Simulation summary

pseudobrookite-type Sc2TiO5 / HISS / calculated electronic band gap 5.7 eV
Al4P3Sb [Amm2] / HSE / calculated electronic band gap 1.0 eV
BiSeBr [P2_1/m] / HSE06+D3 / calculated electronic band gap 1.9 eV; vs measured: BiSeBr (Pnma): band gap 1.5 eV (experimental value quoted from Springer Materials)
K2CrOCl5 [Cm] / revM11 / calculated electronic band gap 7.7 eV
BaLaZn2In2 [P-3m1] / HSE / calculated electronic band gap 0.0 eV
Ag2GeCdCl6 [R3] / rev-vdW-DF2 / calculated electronic band gap 2.5 eV
In4BP2Sb3 [R3m] / LDA / calculated electronic band gap 0.0 eV
Ti6HfNb2In3 [Cmmm] / r²SCAN+D3(BJ) / calculated electronic band gap 0.0 eV
KPt2As2 [I4/mmm], using the KCo2As2 cell parameters / LDA / calculated electronic band gap 0.0 eV
ZrSn3S3Se5 [P3m1], on the lattice of TiSn3S3Se5 / rVV10 / calculated electronic band gap 0.4 eV
ZnAl2GeO6 [R3] / QSGW / calculated electronic band gap 7.4 eV
Ba2Zn2SiPb [P-6m2], shear strain of +1.5% between the [1-100] and [11-20] directions / HSE / calculated electronic band gap 0.0 eV
RuCoAl [Cmcm], (001)-plane biaxial strain: +1.6%, cell clamped out of plane / GGA-PBEsol / calculated electronic band gap 0.0 eV
ZrGa2In [P4/mmm] / GGA-PBEsol / calculated electronic band gap 0.0 eV
NiAgSn [I4/mmm] / r²SCAN+rVV10 / calculated electronic band gap 0.0 eV
SbPO2F6 [P-1] / PBE0+SOC / calculated electronic band gap 7.7 eV
La2Pd3 [Immm] / HSE / calculated electronic band gap 0.0 eV
Cs2Li2SeTe [P4mm] / r²SCAN / calculated electronic band gap 2.7 eV
scheelite ScVO4, -1.5% (001) biaxial strain / r²SCANh / calculated electronic band gap 3.8 eV; vs measured: unstrained ScVO4 (I41/amd): optical gap 3.49 eV (77 K, lowest band of the luminescence excitation spectrum)
rock-salt YN [Fm-3m], +1.2% shear strain between [001] and [110] / HSE / calculated electronic band gap 1.1 eV; vs measured: unstrained YN (Fm-3m): band gap 1.5 eV
Sc2InAlN4 [R3m], +1.5% (0001) biaxial strain / HSE / calculated electronic band gap 2.1 eV
LaIn [Cmcm] / WC / calculated electronic band gap 0.0 eV
IrPt [R-3m] / HSE / calculated electronic band gap 0.0 eV
Mg3HgO4 [P-43m] / HSE / calculated electronic band gap 2.4 eV